DFT results

Crystal, Space group, Functional, Remark, Result, experiment
scandium zirconium oxide Sc2Zr5O13, P1, r2SCAN, -, "maximum thickness-shear electromechanical coupling coefficient k² 3.4 %; largest transverse piezoelectric stress coefficient e31,f of a film clamped in plane 1.07 C/m²; largest ratio of the squared effective piezoelectric coefficient e31,f to the absolute permittivity 3.9 GPa", -
Y2CoSi2, C2/m, r2SCAN, the magnetic order is undecided, largest local moment 1.02 Bohr magnetons; saturation magnetic polarisation J_s 0.04 T; absolute value of the spin polarization at E_F 46 %, -
Ba2Sr3Nb10O30, P1, HSE06, -, computed band gap E_g 3.6 eV, "Ba0.4Sr0.6Nb2O6 (tetragonal tungsten bronze, P4bm): band gap = 3.35 eV (ceramic, UV-visible absorption)"
calcium cobalt nitride CaCoN, P42/mmc, r2SCAN, without scattering by spins, "lattice thermal conductivity along the a axis at 300 K from the Boltzmann transport equation with r2SCAN 29.19 W/mK; κ_L along b at 300 K (r2SCAN, phonon BTE) 29.19 W/mK; phonon thermal conductivity along the c axis at 300 K from r2SCAN Boltzmann transport calculations 7.47 W/mK; Tr(κ_L)/3 of the isotopically pure material at 300 K (BTE, r2SCAN functional) 22.25 W/mK; maximum directional lattice thermal conductivity at 300 K from the Boltzmann transport equation with r2SCAN 29.19 W/mK", -